Task: estimate the PBE+D3(BJ) result for GaInO₃ II.
Answer: theoretical minimum direct band gap 1.815 eV
Experimentally, GaInO3 (β-Ga2O3 type, C2/m) has a band gap of 3.3 eV (approximate).

Q: What does PET-MAD-S 1.6 (machine-learned potential) give for hexagonal Au₅Pt₆Zn (P6̄m2) (+1.6% biaxial strain in the (10-10) plane)?
A: The atomic volume is 16.4 Å³ per atom.

Q: What does BLYP give for hexagonal molybdenum monophosphide?
A: The density of electronic states g(E) within roughly 0.2 eV on either side of the Fermi level is 0.455 states/eV per atom and the average electron speed at the Fermi level is 5.423 10⁵ m/s.

Q: What does LDA give for hexagonal vanadium(IV) sulfide (P6₃mc) (on the lattice of SnS2)?
A: The density of electronic states g(E) within roughly 0.2 eV on either side of the Fermi level is 1.267 states/eV per atom, the spin polarisation near the Fermi level is 89.48 % and the largest local spin magnetic moment μ_spin is 1.194 μ_B.

Task: estimate the LDA result for rhombohedral chromic bromide (-1.5% uniaxial strain along [1-100]).
Answer: largest local spin magnetic moment μ_spin 2.744 μ_B
Measurements on unstrained CrBr3 (rhombohedral BiI3 type, R-3) find an ordered moment of 2.83 μB (for Cr, polarized neutron diffraction).

Task: estimate the PBE+rVV10L result for orthorhombic Al₇Ni (Cmmm) (-3% uniaxial strain along [100], other dimensions held).
Answer: theoretical band gap 0.00 eV

Task: estimate the GW (G₀W₀@PBEsol) result for tetragonal Al₂GaP₃ (I4̄m2) (+2% biaxial strain in the (100) plane).
Answer: theoretical band gap 2.12 eV

Q: What does PBE+D3(BJ) give for low quartz (silicon(IV) oxide) (-0.5% biaxial strain in the (0001) plane)?
A: The effective mass of electrons is 0.49 m_e.
Experiment gives SiO2 (amorphous) an electron mass of 0.5 m_e (film, tunnelling effective mass, thermally grown thin oxide, Fowler-Nordheim tunnelling).

Q: What does PBE give for tetragonal tungstia (P4̄2₁m) (remark: doubtful)?
A: The directional harmonic mean hole mass ⟨1/mh*⟩⁻¹ is 1.771 m_e.

Q: What does PBE give for orthorhombic zirconium orthogermanate (Cmmm)?
A: The bulk elastic modulus is 198 GPa.
Experimentally, ZrGeO4 (I41/a) has a bulk modulus of 238 GPa (high-pressure angle-dispersive powder X-ray diffraction).

Q: What does PBEsol give for a two-dimensional (2D) nanosheet of Se₅TeW₃?
A: The directional harmonic mean hole mass ⟨1/mh*⟩⁻¹ is 0.457 m_e.

Task: estimate the PBEsol result for MgCd2ZnO4 (Cm) (-2.25% uniaxial strain along [100]).
Answer: longest Mg–neighbour distance in the first coordination sphere 2.042 angstrom and ⟨ε⊥⟩ 0.924 %

Q: What does r2SCAN give for Al4AsSb3 (Cmmm)?
A: The atomic volume is 20.9 Å³ per atom.

Task: estimate the PBEsol result for MnRh2Lu (Fm-3m).
Answer: density of electronic states g(E) within roughly 0.2 eV on either side of the Fermi level 0.457 states/eV per atom, average electron speed at the Fermi level 3.046 10⁵ m/s, spin polarisation near the Fermi level 45.84 % and largest local spin magnetic moment μ_spin 3.709 μ_B

Task: estimate the SCAN result for trigonal ordered In₀.₂₅Ga₀.₇₅As (P3m1) (remark: doubtful: the gap is so narrow that the bands may be crossed or inverted).
Answer: theoretical band gap 0.12 eV
Measurements on In0.25Ga0.75As (alloy, F-43m) find a band gap of 1.18 eV (film, strained on GaAs, optical measurement).

Q: What does PBE give for CaSrTa2O6 (P4/mmm)?
A: The atomic volume is 13.0 Å³ per atom.